Simulation summary

According to GGA-PBE, tetragonal sodium lanthanum titanium oxide NaLaTi2O6 (I-42m) has an E_form of -3.0 eV per atom.
At the PET-OMat-S (machine-learned potential) level, monoclinic AsB3 (Cm) (remark: doubtful: it includes the strain energy of another functional's geometry) shows an E_form of 0.7 eV per atom.
At the GGA-PBE level, hexagonal calcium nickel lead silicide CaNi4PbSi2 (P-6m2) (remark: doubtful: it includes the strain energy of another functional's geometry) shows an E_form of -0.3 eV per atom.
At the GGA-PBE level, monoclinic Zn2Hg2S2TeSe (Pm) shows an E_form of -0.4 eV per atom.
At the DFT-LDA level, orthorhombic magnesium zinc selenide MgZnSe2 (Pmc2_1) shows an E_form of -0.9 eV per atom.
At the MACE-MPA-0 (machine-learned potential) level, monoclinic Ga4SiO8 (C2/m) shows an E_form of -2.2 eV per atom.
According to vdW-DF2, NbSi2C3 (P3m1) (remark: doubtful: it includes the strain energy of another functional's geometry) has an E_form of 0.5 eV per atom.
At the GGA-PBEsol level, cubic lanthanum zinc zirconium oxide La2ZnZrO6 (Fm-3m) shows an E_form of -2.9 eV per atom.
According to r²SCAN+rVV10, tetragonal LaPbAlNbO6 (P4/nmm) has an E_form of -2.9 eV per atom.
At the r²SCAN+rVV10 level, PdIn (R-3m) shows an E_form of -0.4 eV per atom. In the lab, PdIn (Pm-3m) shows a formation enthalpy of -122.8 kJ/mol (powder, 320 K, liquid-tin solution calorimetry).
At the PET-OMat-S (machine-learned potential) level, AuGaAlP3 (P3m1) shows an E_form of -0.2 eV per atom.
According to GGA-PBE, trigonal ZrSi2CGe2 (P3m1) (remark: doubtful: it includes the strain energy of another functional's geometry) has an E_form of 0.1 eV per atom.
At the DFT-LDA level, cubic HgSO4 (F-43m) (remark: doubtful: it includes the strain energy of another functional's geometry) shows an E_form of -1.1 eV per atom. When HgSO4 (Pmn21) is measured, the formation enthalpy is -1.222 eV/atom (298 K).
According to PBE+D3(BJ), VSnS4 (P-3m1) has an E_form of -0.7 eV per atom.
According to DFT-LDA, orthorhombic Sc-Ta-Nb-Ag compound Sc2TaNbAg4 (Pmm2) has an E_form of 0.1 eV per atom.
At the GGA-PBEsol level, tetragonal Mg2SeS (P4/mmm) shows an E_form of -1.4 eV per atom.